crystal	space group	case	expt.	theory	remark	result
Co₁₀Pt₅Ni	#6	-	-	r²SCAN+rVV10	-	net spin moment 1.4 μB per atom
Hg₂Sn	#225	-	-	PET-OMat-S (machine-learned potential)	-	C11 42.75 GPa; C12 34.39 GPa; C44 0.24 GPa
sinoite (disilicon dinitride oxide)	-	uniaxial strain ε = -2% along [100]	-	PBE+D3(BJ)	-	theoretical minimum direct band gap 5.070 eV
LiBS2	R3m	-	-	LDA	-	theoretical minimum direct band gap 1.048 eV
CuInC₂O₆	#148	-	-	SevenNet-l3i5 (machine-learned potential)	-	average volume per atom 11 A^3/atom
ordered Mo₀.₅W₀.₅S₂	#187	+0.5% (0001) biaxial strain	-	PBE+D3(BJ)	without LO-TO splitting	highest phonon wavenumber at q = 0 (without LO–TO splitting) 464 cm^-1
Ga₂AlN₃	#156	uniaxial strain ∥ [112̄0]: -3%, transverse dimensions constant	Ga2AlN3 (alloy, P63mc): band gap = 4.09 eV (film, photoluminescence peak)	HSE06@PBE	-	theoretical minimum direct band gap 3.742 eV
Ca2BiTaO6	P4/mmm	-	-	vdW-DF2	-	electronic DOS in a window of about ±0.2 eV centered on the Fermi energy 0.103 states/eV per atom
TaNbCN	#160	+2% (101̄0) biaxial strain	-	PBEsol	-	average volume per atom 11 A^3/atom
NaInRe₂O₈	#82	at the lattice parameters of NaAuRe₂O₈	-	AM05	-	theoretical minimum direct band gap 0.828 eV
SnSSe	#156	-1.6% (0001) biaxial strain	-	SevenNet-0+D3(BJ) (machine-learned potential)	-	energy difference ΔE with respect to the unstrained lattice 4.362 meV/atom; mean in-plane stress (negative in compression) -1.893 GPa
SiGe	P3m1	-	-	PET-OMAD-S (machine-learned potential)	-	formation energy 0.0 eV per atom
GeSb₂Te₄ (GST-124)	-	ultrathin sheet	-	r2SCAN	-	theoretical minimum direct band gap 0.692 eV
BaAl₂B₂O₇	#155	-	-	r2SCAN	doubtful	hole effective mass (harmonic mean over directions) 4.670 m₀
Gd2AuSi3	Fmmm	-	-	PBE+U	-	highest spin moment of any atom 6.930 μB
LiAlSbNbO₆	#6	-	-	MACE-MPA-0+D3(BJ) (machine-learned potential)	without LO-TO splitting	highest phonon wavenumber at q = 0 (without LO–TO splitting) 814 cm^-1
Li₂TaSbO₆	#146	+1% (0001) biaxial strain	-	LDA	-	average volume per atom 10 A^3/atom
CdGa₂S₄ (cadmium gallium sulfide)	#227	uniaxial strain ε = +2.4% along [001]	unstrained CdGa2S4 (I-4): smallest direct gap = 3.44 eV (optical absorption)	HSE06@PBE	-	theoretical minimum direct band gap 2.482 eV
ordered CdSe₀.₅Te₀.₅	#8	+2% (001) biaxial strain	-	PBEsol	-	unit-cell parameter a 23.54 Å; unit-cell parameter b 4.541 Å; lattice constant c 7.147 Å; density 5.625 g/cm³; average nearest-neighbor distance ⟨d_NN⟩ 2.713 Å; shortest Te–neighbor distance in the first coordination shell 2.795 Å
HfSnO₄	#30	-	-	PBEsol	-	average volume per atom 12 A^3/atom
AsSc3SeTe5	Cm	-	-	LDA	-	formation energy -0.9 eV per atom
ordered ZnS₀.₅Se₀.₅	#46	-	-	PBEsol	-	density 4.828 g/cm³; average nearest-neighbor distance ⟨d_NN⟩ 2.353 Å; unit-cell parameter a 7.776 Å; unit-cell parameter b 7.778 Å; lattice constant c 11.00 Å
PbSnO₂	-	ultrathin sheet, isotropic in-plane strain of +4%	-	LAK	doubtful: the cell isn't fully relaxed	energy difference ΔE with respect to the unstrained lattice 22.01 meV/atom; mean in-plane stress (σ_xx + σ_yy)/2 (negative in compression) 2.525 N/m
BC₂N	#17	-2.4% (010) biaxial strain	-	r2SCAN	doubtful: it includes the strain energy of another functional's geometry	energy difference ΔE with respect to the unstrained lattice 25.65 meV/atom